infinite-layer NdNiO2: calculated and measured properties

Lattice constant c. Calculations give 3.22 Å with PBEsol. In the lab it is 3.281 Å (diffraction) and 3.279 Å (infinite-layer tetragonal, 300 K, powder XRD).

Volume. Calculations give 11.86 Å³/atom with PBEsol, 12.66 Å³/atom with r²SCAN+U, 12.57 Å³/atom with r2SCAN, 12.65 Å³/atom with CHGNet 0.3.0 (machine-learned potential) and 12.68 Å³/atom with optPBE-vdW. Measurements give 12.61 Å³/atom (diffraction).

Lattice constant a. Calculations give 3.838 Å with PBEsol. Experiment gives 3.928 Å (infinite-layer tetragonal, 300 K, powder XRD) and 3.921 Å (diffraction).